First-principles data

Calculations on ordered Cd0.25Zn0.75S (space group P-4m2) (on the lattice of CdZn3Se4) with HSE06 yield a calculated band gap of 2.34 eV. As measured, Cd0.25Zn0.75S (alloy, P63mc) has a band gap of 3.2 eV (film, optical absorption). With mBEEF, we obtain for the cadmium tin selenide Cd3SnSe4 (space group I-42m) (+1% uniaxial strain along [100]) a volume of 31.5 Å³ per atom. With LDA, we obtain for intermetallic Zn3Ir (space group I4/mmm) a volume of 13.1 Å³ per atom. With PBEsol, we obtain for YLaCN2O2 (space group P3m1) (at 10 GPa) a lowest optical phonon at the zone centre (negative if imaginary) of 101.3 cm⁻¹. With r2SCAN, we obtain for intermetallic MgHfAu2 (space group Fm-3m) a volume of 18.3 Å³ per atom. With r2SCAN+D4, we obtain for the zinc cadmium selenide ZnCd2Se3 (space group Cc) (remark: doubtful) a mean electronic relative permittivity of 6.553 and a long-wavelength refractive index (mean over directions) of 2.560. With PBEsol, we obtain for GaB2Sb3 (space group P3m1) a density of states within about 0.2 eV of the Fermi level of 0.135 states/eV per atom. Calculations on the magnesium zinc oxide MgZn2O3 (space group P3m1) (at 5 GPa) with PBEsol yield a volume of 11.5 Å³ per atom. With r2SCAN, we obtain for Ga4Al3PAs6 (space group R3m) (+3% uniaxial strain along [0001]) a lowest optical phonon at the zone centre (negative if imaginary) of 38.63 cm⁻¹. With PET-OMAD-S (machine-learned potential), we obtain for Sc2ZnAl (space group P4/mmm) a bulk modulus of 75 GPa. Calculations on ordered AlP0.5As0.25Sb0.25 (space group Amm2) (+1.5% biaxial strain in the (001) plane) with PET-OMat-S+D3(BJ) (machine-learned potential) yield a volume of 23.2 Å³ per atom. With PBEsol, we obtain for the lead silicide PbSi3 (space group P-6m2) a density of states within about 0.2 eV of the Fermi level of 0.200 states/eV per atom. With HSE06, we obtain for ordered PbS0.2Te0.8 (space group C2/m) a calculated band gap of 1.09 eV. Calculations on intermetallic TiNbAl2 (space group Fm-3m) with WC+SOC yield a mean Fermi velocity of 3.276 10⁵ m/s. With r2SCAN+D3(BJ), we obtain for HfCu2STe2 (space group C2/m) (remark: doubtful: it includes the strain energy of another functional's geometry) a formation energy of -0.72 eV per atom. Calculations on ZnHg6S2Se5 (space group R3m) with PET-MAD-S 1.6 (machine-learned potential) yield a volume of 27.7 Å³ per atom.